- defect stannite CdIn2Te4: HSE06 calculated electronic band gap 1.4 eV; vs lab value: CdIn2Te4 (I-4): band gap = 1.15 eV (293 K, indirect, unpolarized, optical absorption)
- (111) chalcopyrite CuInTe2 surface: r2SCAN (remark: may be polar) surface energy 0.4 J/m²
- Y2Ga3 (space group No. 63): r2SCAN K0 77 GPa
- CrNi3B4 (space group Pmc21): r2SCAN density 7.01 g/cm^3, E_coh 5.53 eV/atom, N(EF) 0.512 per eV per atom
- TlBaI3 (space group No. 62): HSE06 calculated electronic band gap 3.4 eV
- ErCoSn (space group No. 62): PBE (remark: 4f moments left out) net magnetization 0.0 μB/atom
- CoV2O6 (space group No. 5): r²SCAN+U V/N 17 A^3/atom; vs lab value: CoV2O6 (P-1): volume = 11.04 Å³/atom (diffraction)
- K5Co3O8 (space group I-4): r²SCAN+U V/N 17 A^3/atom
- K2CrO3 (space group Cmcm): r2SCAN calculated minimum direct band gap 1.23 eV
- tetragonal CsAuBr3 perovskite (space group No. 139): HSEsol V/N 34 A^3/atom
- RbMnO2 (space group No. 122): PBE formation energy per atom -1.6 eV/atom
- AuP2O6 (space group No. 55): r2SCAN density 4.38 g/cm^3, energy relative to the most stable decomposition products 47 meV per atom, E_coh 4.72 eV/atom